DFT results

According to r2SCAN, O6 Sr1 U2 (Immm) has a theoretical smallest valence-to-conduction band separation at the same k-point of 0.35 eV.
At the HSE06 level, As2 Cu2 K3 Na1 (Pmm2) shows a theoretical smallest valence-to-conduction band separation at the same k-point of 1.19 eV.
According to HSE06, Ge1 I2 Sb1 (P-3m1) has a theoretical smallest valence-to-conduction band separation at the same k-point of 0.84 eV.
According to HSE06, Cl2 F2 Hg1 Rb2 (I4/mmm) has a theoretical smallest valence-to-conduction band separation at the same k-point of 4.72 eV.
According to HSE06, Ag1 F2 Tl1 (Fm-3m) has a theoretical smallest valence-to-conduction band separation at the same k-point of 3.75 eV, a ρ of 8.83 g/cm³ and an E_compound − E_competing phases of 148 meV/atom.
According to HSE06, F4 In1 Na1 (I4_1/amd) has a theoretical smallest valence-to-conduction band separation at the same k-point of 5.91 eV and a ρ of 4.88 g/cm³.
According to HSE06, Rb2MgHfS4 (C2) has a theoretical smallest valence-to-conduction band separation at the same k-point of 4.14 eV.
At the HSE06 level, K2CS3 (C2/m) shows a theoretical smallest valence-to-conduction band separation at the same k-point of 2.66 eV.
At the r2SCAN+U level, O3 Sc2 (Fddd) (spin-restricted) shows a theoretical smallest valence-to-conduction band separation at the same k-point of 4.01 eV. In experiments on O3 Sc2 (Ia-3), the band gap is 6.0 eV (approximate).
At the r2SCAN level, Y2Te3 (P-4m2) shows a theoretical smallest valence-to-conduction band separation at the same k-point of 0.49 eV.
According to HSE06, NaY(PO4)F (C2/m) has a theoretical smallest valence-to-conduction band separation at the same k-point of 7.59 eV.
At the HSE06 level, Cd2 S1 Se1 (I-42d) shows a theoretical smallest valence-to-conduction band separation at the same k-point of 1.74 eV, a ρ of 5.12 g/cm³ and an E_compound − E_competing phases of 5 meV/atom.
According to r2SCAN, Cs2KOsO6 (P1) has a theoretical smallest valence-to-conduction band separation at the same k-point of 1.74 eV.
At the HSE06 level, Pt1 Sn1 Te1 (Pca2_1) shows a theoretical smallest valence-to-conduction band separation at the same k-point of 0.37 eV.
According to HSE06, Bi2 Br2 Mo1 O5 (Amm2) has a theoretical smallest valence-to-conduction band separation at the same k-point of 2.83 eV.
At the r2SCAN level, KLi2AlF6 (P6322) shows a theoretical smallest valence-to-conduction band separation at the same k-point of 8.20 eV.
At the HSE06 level, Hg2 Pd2 S1 Se3 (P1) shows a theoretical smallest valence-to-conduction band separation at the same k-point of 1.86 eV.
At the PBE0 level, B2 Mg1 O4 (Pbcn) shows a theoretical smallest valence-to-conduction band separation at the same k-point of 8.09 eV, a ρ of 2.64 g/cm³ and an E_compound − E_competing phases of 77 meV/atom.
At the PBE level, Ca2CrVO6 (P21/c) shows a theoretical smallest valence-to-conduction band separation at the same k-point of 0.54 eV.
According to HSE06, As1 Li3 P2 Y2 (R3m) has a theoretical smallest valence-to-conduction band separation at the same k-point of 1.31 eV.
According to HSE06, CsRb2(BF4)F2 (P-4m2) has a theoretical smallest valence-to-conduction band separation at the same k-point of 5.93 eV.
At the HSE06 level, Cl8 Nb3 (P3m1) shows a theoretical smallest valence-to-conduction band separation at the same k-point of 1.34 eV.
At the PBE level, Bi1 F1 O1 (P4mm) shows a theoretical smallest valence-to-conduction band separation at the same k-point of 1.72 eV. Experimentally, Bi1 F1 O1 (P4/nmm) has a band gap of 3.64 eV.
At the HSE06 level, Ba1 S3 Ti1 (P6_3mc) shows a theoretical smallest valence-to-conduction band separation at the same k-point of 0.63 eV. In experiments on Ba1 S3 Ti1 (hexagonal room-temperature phase, P63cm), the band gap is 0.3 eV (300 K, scanning tunnelling spectroscopy).
At the r2SCANh level, BaHgO2 (Pnnm) shows a theoretical smallest valence-to-conduction band separation at the same k-point of 4.16 eV and a ρ of 7.33 g/cm³.
According to HSE06, Fe1 Li1 Ni2 O4 (P2/c) has a theoretical smallest valence-to-conduction band separation at the same k-point of 3.34 eV and a ρ of 5.64 g/cm³.
At the PBE level, Br1 Cs1 O3 (R3m) shows a theoretical smallest valence-to-conduction band separation at the same k-point of 4.27 eV.
At the HSE06 level, α-MoO3 (Pnma) shows a theoretical smallest valence-to-conduction band separation at the same k-point of 4.27 eV. Experiment gives MoO3 (orthorhombic alpha-MoO3, Pnma) a smallest direct gap of 3.2 eV (nanostructure, diffuse reflectance spectroscopy).
According to HSE06, Ag2 Ba1 Te2 (Pnma) has a theoretical smallest valence-to-conduction band separation at the same k-point of 1.48 eV.
According to HSE06, TlAlTe2 (I-4m2) has a theoretical smallest valence-to-conduction band separation at the same k-point of 1.65 eV.
At the r2SCANh level, As2 Ba4 O1 (Aem2) shows a theoretical smallest valence-to-conduction band separation at the same k-point of 1.52 eV, a ρ of 5.13 g/cm³ and an E_compound − E_competing phases of -24 meV/atom.
According to HSE06, Cu2Al4Te7 (C2) has a theoretical smallest valence-to-conduction band separation at the same k-point of 2.27 eV.